DFT results

[DFT-PBEsol] rhombohedral AlB3N2Sb2 (space group R3m): formation energy from the elements = 0.21 eV/atom
[PET-OMat-S (machine-learned potential)] orthorhombic CoPdSi2 (space group Pmc21): bulk modulus = 166 GPa
[DFT-PBEsol] rhombohedral TiVSi2 (space group R-3m): product of resistivity and electron mean free path in the ab plane = 12.15 10⁻¹⁶ Ω m², c-axis resistivity–mean free path product = 26.27 10⁻¹⁶ Ω m²
[DFT-PBE] orthorhombic ordered Mg0.5Zn0.5O (space group Pmn21), -3% axial strain in the [010] direction: d_max from O to its first coordination shell = 2.016 angstrom, mean strain normal to the load axis = 1.016 %
[GFN1-xTB (tight binding)] hexagonal ordered Sn0.25Ge0.75 (space group P63mc), +1% isotropic strain within the (0001) plane (remark: without LO-TO splitting): highest phonon wavenumber at q = 0 (without LO–TO splitting) = 238 1/cm
[DFT-PBE] cubic CsTlCl3 (space group Fm-3m), +1% axial strain in the [111] direction: hole conductivity effective mass (directional harmonic mean) = 0.650 m₀, elastic strain energy = 0.067 meV per atom, uniaxial tensile stress (negative in compression) = 0.056 GPa
[DFT-PBE] orthorhombic ordered Si0.5Ge0.5C7 (space group Imm2), +1.5% isotropic strain within the (001) plane: d_max from C to its first coordination shell = 1.812 angstrom, relative change in the (001) interplanar spacing = -0.525 %
[DFT-PBEsol] orthorhombic ZrSi2O6 (space group C222), +2.4% isotropic strain within the (001) plane: electron effective mass = 0.66 m₀
[MACE-MPA-0+D3(BJ) (machine-learned potential)] Cs2SeBr6 (space group Fm-3m), +2.4% uniaxial strain along [111]: elastic strain energy = 1.178 meV per atom, uniaxial tensile stress (negative in compression) = 0.437 GPa
[PBE+D3(BJ)] tetragonal Au2CdSiSe4 (space group I-4) (remark: doubtful): density of electronic states g(E) within roughly 0.2 eV on either side of the Fermi level = 0.019 states/eV per atom
[SevenNet-0+D3(BJ) (machine-learned potential)] orthorhombic MgHf2O5 (space group Cmcm) (remark: without LO-TO splitting): highest phonon wavenumber at q = 0 (without LO–TO splitting) = 699 1/cm
[DFT-PBE] tetragonal Ga4SbAs2P (space group P-42m), under biaxial strain of +3% in the (001) plane, other dimensions fixed: mean nearest-neighbour distance = 2.528 angstrom, d_min(As–first shell) = 2.559 angstrom, d_max from As to its first coordination shell = 2.559 angstrom
[CHGNet 0.3.0+D3(BJ) (machine-learned potential)] orthorhombic HfSnO4 (space group Cmmm), +2.4% isotropic strain within the (001) plane: volume = 12.9 Å3/atom
[DFT-PBE] tetragonal KIr4O8 (space group I4/m): volume = 12.6 Å3/atom; vs measured: volume 12.23 Å³/atom (110 K, diffraction)
[DFT-r2SCAN] orthorhombic PbMgSSe (space group Pmm2): volume = 30.4 Å3/atom
[DFT (LDA)] SrScSn2Si2 (space group Amm2), -1.5% biaxial strain in the (001) plane, other dimensions held (remark: doubtful): elastic strain energy = 4.830 meV per atom
[DFT-PBE] orthorhombic LiTi3O4 (space group Cmmm), under an applied pressure of 15 GPa: density of electronic states g(E) within roughly 0.2 eV on either side of the Fermi level = 0.411 states/eV per atom
[MS2] Nb2Se3S, sheet (remark: doubtful: it includes the strain energy of another functional's geometry): formation energy from the elements = -0.95 eV/atom
[DFT-PBEsol] Ta4C3N (space group Pm-3m) (remark: doubtful): density of electronic states g(E) within roughly 0.2 eV on either side of the Fermi level = 0.321 states/eV per atom
[DFT-PBE] rhombohedral Sc5Al2N7 (space group R-3m), +0.5% isotropic strain within the (0001) plane: relative change in the (0001) interplanar spacing = -0.184 %
[DFT (LDA)] rhombohedral ordered Mg0.6Zn0.4O (space group R-3m): electron effective mass = 0.31 m₀
[SevenNet-0 (machine-learned potential)] trigonal Sc2AlN3 (space group P-3m1): lowest zone-centre optic mode frequency (negative when imaginary) = 151.7 1/cm
[DFT-PBEsol] LuFeBC (space group P4mm): volume = 11.2 Å3/atom
[PET-MAD-S 1.6 (machine-learned potential)] In5P4As (space group R3m): lowest zone-centre optic mode frequency (negative when imaginary) = 35.02 1/cm